First-principles data

nickel zirconium oxide Ni2ZrO5 (Pnnm) / r²SCAN+U / net spin moment 0.0 Bohr magnetons per atom
Mn3B2N (Cmmm) / r²SCAN / net spin moment 0.0 Bohr magnetons per atom
Sn2TaO6 (P21/c) / r²SCAN+rVV10 / net spin moment 0.0 Bohr magnetons per atom
GeS2 (I-4) / r²SCAN+rVV10 / net spin moment 0.0 Bohr magnetons per atom
yttrium aluminum arsenide YAlAs2 (Pmn2_1) / r²SCAN+rVV10 / net spin moment 0.0 Bohr magnetons per atom
strontium niobium oxide SrNb2O5 (R3m) / r²SCAN (remark: the magnetic order is undecided) / net spin moment 0.0 Bohr magnetons per atom
cobalt ruthenium antimonide Co2RuSb4 (P2_1/c) / r²SCAN+rVV10 / net spin moment 0.0 Bohr magnetons per atom
silver hafnium iridium oxide Ag2HfIrO5 (Pm) / r²SCAN (remark: the magnetic order is undecided) / net spin moment 0.1 Bohr magnetons per atom
ScNi2Al2Si (P-62m) / r²SCAN / net spin moment 0.0 Bohr magnetons per atom
NbMn3Al9 (P63/mmc) / r²SCAN / net spin moment 0.0 Bohr magnetons per atom
intermetallic ScNiCuGa (F-43m) / r²SCAN / net spin moment 0.0 Bohr magnetons per atom
HgLu2SiO6 (P4_2/nnm) / r²SCAN+rVV10 / net spin moment 0.0 Bohr magnetons per atom
barium titanium oxide Ba3Ti4O9 (C2) / r²SCAN+U / net spin moment 0.0 Bohr magnetons per atom
NdCuO3 (R-3c) / r²SCAN+U (remark: 4f moments left out) / net spin moment 0.0 Bohr magnetons per atom
Ba2CuO5B (I-42m) / r²SCAN / net spin moment 0.1 Bohr magnetons per atom
NiKP2O7 (P2_1/c) / r²SCAN (remark: the magnetic order is undecided) / net spin moment 0.0 Bohr magnetons per atom
copper cobalt oxide CuCoO2 (R-3m) / r²SCAN+U / net spin moment 0.0 Bohr magnetons per atom
intermetallic Ti2CrZnAl4 (P4/mmm) / PBEsol / net spin moment 0.0 Bohr magnetons per atom
intermetallic RuAl2Sn4 (C2) / r²SCAN / net spin moment 0.0 Bohr magnetons per atom
manganese carbide Mn2C (Pnnm) / PBEsol / net spin moment 0.0 Bohr magnetons per atom
Mo3Te5 (P63/mmc) / r²SCAN+rVV10 / net spin moment 0.0 Bohr magnetons per atom
FeB (Cmcm) / r²SCAN / net spin moment 1.0 Bohr magnetons per atom; vs experimental value: FeB (Pnma): saturation moment per atom 0.549 μB (powder, magnetometry)
CrInMnCs2AsF6 (P2_1) / r²SCANh / net spin moment 0.0 Bohr magnetons per atom
ReTi2LaBaKO9 (Cm) / r²SCAN+U (remark: the magnetic order is undecided) / net spin moment 0.0 Bohr magnetons per atom